In the lab, RbSn2Br5 (I4/mcm) shows a = 8.433, c = 14.735 Å (tetragonal, (NH4)Pb2Br5 type, 295 K, neutron powder diffraction). Calculations on RbSn2Br5 [I4/mcm] with BEEF-vdW yield a lattice constant a of 8.739 Å and a lattice constant c of 15.324 Å.
With PBE, we obtain for In2La2BaSe7 [Pbam] a lattice constant a of 12.273 Å, a lattice constant b of 13.091 Å and a lattice constant c of 4.237 Å.
Measurements on Ti (P63/mmc) find a = 2.95, c = 4.69 Å (hcp, 298 K). With AM05, we obtain for α-Ti [P63/mmc] a lattice constant a of 2.902 Å and a lattice constant c of 4.594 Å.
In the lab, Cs2W3O12Te (P63) shows a = 7.328, c = 12.408 Å (296 K, diffraction). With r2SCAN, we obtain for Cs2W3O12Te [P6_3] a lattice constant a of 7.339 Å and a lattice constant c of 12.552 Å.
In the lab, GaCd2AgS4 (Pmn21) shows a = 8.139, b = 6.939, c = 6.601 Å (on the paper's own axes). Calculations on wurtz-stannite GaCd2AgS4 with optB86b-vdW yield a lattice constant a of 8.157 Å, a lattice constant b of 6.925 Å and a lattice constant c of 6.639 Å.
Calculations on BaAl4Se7 [Pc] with rev-vdW-DF2 yield a lattice constant a of 7.672 Å, a lattice constant b of 6.540 Å, a lattice constant c of 14.719 Å and a cell angle β of 121.22 degrees.
As measured, MnCo2Ge (Fm-3m) has a = 5.743 Å (L2_1 Heusler, bulk). With AM05, we obtain for MnCo2Ge [Fm-3m] a lattice constant a of 5.645 Å.
When ZrN (Fm-3m) is measured, a = 4.567 Å (NaCl type). Calculations on rock-salt ZrN [Fm-3m] with vdW-DF-cx yield a lattice constant a of 4.563 Å.
In experiments on RbTbSe2 (R-3m), a = 4.22, c = 23.631 Å (153 K, X-ray diffraction). Calculations on RbTbSe2 [R-3m] with r2SCAN+D3 yield a lattice constant a of 4.208 Å and a lattice constant c of 23.687 Å.
Experimentally, Pd3Ta (I4/mmm) has a = 3.89 Å (TiAl3 type (DO22)). With r2SCANh, we obtain for TiAl3-type Pd3Ta a lattice constant a of 3.887 Å and a lattice constant c of 7.980 Å.
When LiGaS2 (Pna21) is measured, a = 6.513, b = 7.863, c = 6.218 Å (diffraction, on the paper's own axes). With HSE06+D3, we obtain for LiGaS2 [Pna21] a lattice constant a of 6.462 Å, a lattice constant b of 7.726 Å and a lattice constant c of 6.136 Å.
Experiment gives BaV2O8Se (Pnma) a = 13.929, b = 5.379, c = 8.985 Å (296 K, diffraction, on the paper's own axes). With r2SCAN0, we obtain for BaV2O8Se [Pnma] a lattice constant a of 14.035 Å, a lattice constant b of 5.323 Å and a lattice constant c of 8.978 Å.